How well do first-principles methods describe C15H24N2O4 (P1)?

Volume
- calculated, r2SCAN+rVV10: 7.98 Å³/atom
- lab: 8.55 Å³/atom (296 K, diffraction)